Calculated properties

1. SnZn2GeO6 [R3]: PBE (remark: doubtful) mh* (harmonic average over directions) 2.499 m₀
2. ordered MoSe1.5Te0.5 [Pmm2], biaxially strained by -2.25% in the (010) plane: LDA mh* (harmonic average over directions) 0.623 m₀
3. GaScYN3 [Imm2], pressurized to 15 GPa: LDA mh* (harmonic average over directions) 0.468 m₀
4. ZrHfSeS3O2, 2D sheet, biaxially strained in plane by -2%: PBE mh* (harmonic average over directions) 0.342 m₀, E(ε) − E(0) 7.667 meV per atom, mean in-plane 2D stress (positive = tensile) -2.764 N/m
5. CdPbBr4, 2D sheet, biaxially strained in plane by -0.5%: PBEsol mh* (harmonic average over directions) 1.083 m₀, E(ε) − E(0) 0.312 meV per atom, mean in-plane 2D stress (positive = tensile) -0.141 N/m
6. cubic cesium lead tribromide, uniaxial [111] strain of -1.6%: GLLB-SC mh* (harmonic average over directions) 0.199 m₀; vs experiment: unstrained CsPbBr3 (Pnma): hole mass = 0.26 m_e (angle-resolved photoelectron spectroscopy)
7. ordered AlSe0.5S0.5 [R3m], pressurized to 4.5 GPa: PBE mh* (harmonic average over directions) 0.405 m₀
8. SrFe2HfO6 [R3]: mBJ (remark: doubtful) mh* (harmonic average over directions) 3.041 m₀
9. alpha-cesium chloride: MS2 (remark: doubtful) mh* (harmonic average over directions) 1.533 m₀
10. InSbSe2Te [R3m]: optB88-vdW (remark: doubtful: the gap is so narrow that the bands may be inverted) mh* (harmonic average over directions) 0.344 m₀
11. Sn2CO6 [C222], at 3 GPa: PBE (remark: doubtful) mh* (harmonic average over directions) 5.834 m₀
12. ZnMg2O3 [P3m1], under biaxial strain of -2.4% in the (0001) plane, other dimensions fixed: PBEsol mh* (harmonic average over directions) 1.008 m₀, E(ε) − E(0) 14.45 meV per atom, direction-averaged in-plane stress σip (positive for tension) -8.197 GPa
13. Al2LuScO6 [I-42m]: r²SCAN mh* (harmonic average over directions) 1.189 m₀
14. GeSi2O6 [C222], uniaxial [100] strain of -1%: GLLB-SC (remark: doubtful) mh* (harmonic average over directions) 3.191 m₀
15. GaScP2O8 [P-4], biaxially strained by -2% in the (001) plane: r²SCAN (remark: doubtful) mh* (harmonic average over directions) 5.821 m₀
16. SiS2 (silicon disulfide), 2D sheet, in the GeS2 lattice: PBE+SOC mh* (harmonic average over directions) 0.732 m₀
17. Mo2W2S3Se5 [Cm]: r2SCAN+D3(BJ) mh* (harmonic average over directions) 0.819 m₀
18. ZrCe3O8 [C2/c], biaxially strained by +2.4% in the (010) plane: PBEsol (remark: doubtful) mh* (harmonic average over directions) 2.549 m₀
19. GeSiO4 [F-43m]: r²SCAN (remark: doubtful) mh* (harmonic average over directions) 1.719 m₀
20. cubic zinc blende aluminum nitride, in the GaN lattice: r2SCAN+D3(BJ) mh* (harmonic average over directions) 0.624 m₀
21. Mo2S3Se, sheet: vdW-DF-cx mh* (harmonic average over directions) 0.610 m₀
22. Ba2HfTiO6 [Fm-3m]: PBEsol (remark: doubtful) mh* (harmonic average over directions) 1.121 m₀
23. LiPO2 [P4mm]: r²SCAN mh* (harmonic average over directions) 0.924 m₀
24. Tl6SiGeF14 [Cmmm]: r²SCAN (remark: doubtful) mh* (harmonic average over directions) 1.191 m₀
25. GeSc2Te4 [I-4m2]: PBE (remark: doubtful: the gap is so narrow that the bands may be inverted) mh* (harmonic average over directions) 0.231 m₀
26. MoSeS (molybdenum sulfide selenide) [P-3m1], biaxially strained by -1.6% in the (0001) plane: LDA (remark: doubtful) mh* (harmonic average over directions) 0.871 m₀
27. Al2GaN3 [P6_3mc], shear strain of +3.6% between the [1-100] and [0001] directions: PBE mh* (harmonic average over directions) 0.786 m₀, E(ε) − E(0) 4.505 meV per atom, τ_shear 3.629 GPa
28. Al4PAs2Sb [P3m1]: PBEsol mh* (harmonic average over directions) 0.271 m₀, Voigt–Reuss–Hill shear modulus 35.98 GPa, Hill-averaged Young's modulus 91.94 GPa, c11 121.8 GPa, c12 46.95 GPa
29. SnSrO2 [P4mm]: rev-vdW-DF2 (remark: doubtful) mh* (harmonic average over directions) 0.680 m₀
30. Mg2GeO4 (magnesium orthogermanate) [Fd-3m], under biaxial strain of +2% in the (110) plane, other dimensions fixed: LDA (remark: doubtful) mh* (harmonic average over directions) 0.933 m₀
31. ScRbOSe [Pmm2]: PBEsol (remark: doubtful) mh* (harmonic average over directions) 0.469 m₀
32. Ge2ZrSnO6 [Fm-3m]: mBJ (remark: doubtful) mh* (harmonic average over directions) 1.582 m₀